Q: What does HSE06 give for a disordered solid solution of CdTe1−xSex (x = 0.886) (F-43m)?
A: The calculated band gap is 1.47 eV.

Q: What does r²SCAN give for zinc blende beryllium telluride?
A: The calculated band gap is 2.38 eV.
In experiments on it, the band gap is 2.8 eV (zinc blende, 300 K, indirect, optical reflection).

Q: What does r2SCAN+rVV10 give for BaSrIrGa (R3m)?
A: The calculated band gap is 0.00 eV.

Q: What does HSE06 give for a disordered solid solution of AgGaxIn1−xO2 (x = 0.1) (R-3m)?
A: The calculated band gap is 1.63 eV.

Q: What does HSE06 give for a disordered solid solution of CaSr3IrO6 (R-3c)?
A: The calculated band gap is 1.37 eV.

Task: estimate the HSE06 result for a disordered solid solution of GexPb1−xSe (x = 0.625) (Pnma).
Answer: calculated band gap 1.44 eV

Q: What does HSE06 give for a disordered solid solution of As2S2.833O0.167 (P21/c)?
A: The calculated band gap is 2.80 eV.

Q: What does HSE06 give for a disordered solid solution of Cu0.333Ag2.667AsS4 (Pmn21)?
A: The calculated band gap is 1.48 eV.

Task: estimate the r2SCAN+rVV10 result for orthorhombic InGaS3 (Cmc21).
Answer: calculated band gap 2.25 eV
As measured, InGaS3 (P61) has a band gap of 2.73 eV (imaging spectroscopic ellipsometry).

Task: estimate the HSE06 result for a random alloy of In1.5La0.5O3 (Ia-3).
Answer: calculated band gap 2.99 eV

Task: estimate the r2SCAN+rVV10 result for rhombohedral Sr2PdGa (R3m).
Answer: calculated band gap 0.00 eV

Q: What does HSE06 give for a disordered solid solution of (GaxAl1−x)2O3 (x = 0.625) (R-3c)?
A: The calculated band gap is 5.58 eV.

Task: estimate the HSE06 result for a random alloy of Ag3As0.75P0.25O4 (P-43n) (remark: The cell didn't keep the structure that is given, since the atoms of one kind of site moved 0.27 Å together, so its values are those of a distorted form).
Answer: calculated band gap 1.57 eV

Task: estimate the HSE06 result for a disordered solid solution of CdGexSi1−xP2 (x = 0.625) (I-42d).
Answer: calculated band gap 2.02 eV

Q: What does HSE06 give for a random alloy of Ni0.5Zn0.5CO3 (R-3c)?
A: The calculated band gap is 5.27 eV.

Q: What does HSE06 give for a disordered solid solution of SrZnAsxSb1−xF (x = 0.233) (P4/nmm)?
A: The calculated band gap is 0.76 eV.

Task: estimate the HSE06 result for a disordered solid solution of AlP1−xAsx (x = 0.508) (F-43m).
Answer: calculated band gap 2.13 eV

Task: estimate the HSE06 result for a random alloy of Pt0.75Pd0.25S (P42/m).
Answer: calculated band gap 1.05 eV

Task: estimate the HSE06 result for a disordered solid solution of InxSc1−xTaO4 (x = 0.5) (P2/c).
Answer: calculated band gap 5.52 eV

Q: What does r2SCAN+rVV10 give for cubic ordered ZnTe0.75Se0.25 (P-43m)?
A: The calculated band gap is 1.58 eV.

Q: What does HSE06 give for a disordered solid solution of (VxIn1−x)2O3 (x = 0.75) (C2/c)?
A: The calculated band gap is 2.38 eV.

Q: What does r2SCAN+rVV10 give for Pt2Te (Cmcm)?
A: The calculated band gap is 0.00 eV.

Q: What does r²SCAN give for tetragonal La2Sc2Sn2O (I4/mmm)?
A: The calculated band gap is 0.00 eV.

Task: estimate the HSE06 result for a disordered solid solution of Sr2V0.75Mn0.25O4 (I4/mmm).
Answer: calculated band gap 1.98 eV